DFT results

HSE06 gives K2TeO4 (space group I4/mmm) (on the lattice of Rb2TeO4) a calculated bandgap of 2.56 eV.
r2SCAN+SOC predicts that Sr$_{2}$PtCu (space group No. 194) (+1.5% biaxial strain parallel to (0001)) has a calculated bandgap of 0.00 eV.
GLLB-SC gives BaYSe$_{2}$F (space group No. 123) a calculated bandgap of 3.33 eV.
HSE06 predicts that Mo$_{2}$NiPt (space group No. 25) (under an applied pressure of 6 GPa) has a calculated bandgap of 0.00 eV.
HSE06 gives BaYb2NiO5 (space group Immm) (-0.75% uniaxial strain along [001]) (remark: 4f levels left out) a calculated bandgap of 3.32 eV.
HSE06+D3(BJ) predicts that YSe5 (space group Cmcm) has a calculated bandgap of 0.00 eV.
GLLB-SC gives AlGaP$_{2}$Te$_{4}$Se$_{4}$ (space group No. 1) (uniaxial ε_[100] = +1%, ε$_{⊥}$ = 0) a calculated bandgap of 1.63 eV.
rev-vdW-DF2 predicts that Y$_{3}$PSb$_{2}$ (space group No. 164) (+0.75% biaxial strain parallel to (0001)) has a calculated bandgap of 0.00 eV.
HISS gives Ca$_{3}$Ag$_{2}$Ga (space group No. 123) (+2% biaxial strain parallel to (100)) a calculated bandgap of 0.00 eV.
HSE06 predicts that RhSBr (space group No. 156) has a calculated bandgap of 1.79 eV.
HSE06 gives Gd$_{2}$BiO$_{2}$ (space group No. 139) (+2% biaxial strain parallel to (001)) a calculated bandgap of 0.00 eV.
r²SCAN gives Lu$_{2}$Se$_{3}$ (space group No. 148) a calculated bandgap of 2.15 eV.
HSE06 gives MgNi$_{2}$O$_{3}$ (space group No. 12) a calculated bandgap of 3.81 eV.
HSE06@PBE gives MgZn$_{2}$O$_{3}$ (space group No. 119) (-1% biaxial strain parallel to (110)) a calculated bandgap of 3.24 eV. Experiment gives MgZn2O3 (alloy, P63mc) a band gap of 3.99 eV (film, optical transmission).
MS2 gives BaRhO$_{6}$Br (space group No. 149) a calculated bandgap of 1.01 eV.
rev-vdW-DF2 predicts that WV$_{3}$S$_{2}$Se$_{6}$ (space group No. 156) (at the lattice parameters of WMo$_{3}$S$_{2}$Se$_{6}$) has a calculated bandgap of 0.00 eV.
HSE06 gives Ta3Pb (space group I-42m) a calculated bandgap of 0.00 eV. As measured, Ta3Pb (Pm-3n) has a band gap of 0 eV (a metal, no gap).
PBEsol gives Rh2CoSe6 (space group C2/m) a calculated bandgap of 0.00 eV.
HSE06+D3(BJ) gives Te (space group No. 4) a calculated bandgap of 0.57 eV. As measured, Te (P3121) has a band gap of 0.33 eV (0 K).
r2SCAN+rVV10 gives HgBe$_{7}$S$_{5}$Se$_{3}$ (space group No. 156) a calculated bandgap of 1.44 eV.
r2SCAN+SOC predicts that Sc$_{8}$Pt$_{4}$Cu$_{2}$ZnCd (space group No. 10) has a calculated bandgap of 0.00 eV.
GW (G0W0 from PBEsol) predicts that C14H6Br2O2 (space group P-1) (at 2 GPa) has a calculated bandgap of 2.64 eV.
DD-r2SCANH predicts that CdAl$_{2}$O$_{4}$ (space group No. 160) has a calculated bandgap of 5.19 eV.
SCAN predicts that cubic BaFeO$_{3}$ has a calculated bandgap of 0.00 eV.